* rubidium tetrafluoroaluminate (RbAlF4) [P4/mmm]: r2SCAN+rVV10 bulk modulus K 69 GPa
* Cs2CeF6 (cesium cerium fluoride) [Fm-3m]: DFT (PBE) formation energy -3.33 eV atom⁻¹
* CrOF [Pmn21]: r2SCAN+U D_calc 4.58 g/cm³, decomposition energy (negative if stable) 47 meV per atom
* tetragonal bismuthyl bromide: an optimally tuned hybrid with spin-orbit coupling calculated bandgap energy 3.44 eV; vs experimental value: optical gap = 2.64 eV (tetragonal matlockite)
* FeAg2IO6 [R-3]: r2SCAN+rVV10 calculated bandgap energy 0.64 eV
* K3NaSn2O6 (potassium sodium tin oxide) [C2/m]: r2SCANh calculated bandgap energy 4.26 eV
* Ba2YInSe5 (barium yttrium indium selenide) [Cmc21]: r2SCAN meta-GGA volume 30.4 Å^3/atom; vs experimental value: volume = 29.37 Å³/atom (153 K, diffraction)
* CuCoF6 (copper cobalt fluoride) [C2/m]: r2SCAN+U net spin moment 0.00 μ_B/atom
* HfWF3 (hafnium tungsten fluoride) [Pmmm]: r2SCAN meta-GGA net spin moment 0.00 μ_B/atom
* CsBeF3 (cesium beryllium fluoride) [Pnma]: DFT (PBE) net spin moment 0.00 μ_B/atom
* InCrO3 (indium chromium oxide) [R3c], start: HSE06: DFT (HSE06) bandgap of the HSE06 calculation used as input to G0W0 3.43 eV
* SrNi5Ge2Si [Cmcm]: r2SCAN meta-GGA volume 14.6 Å^3/atom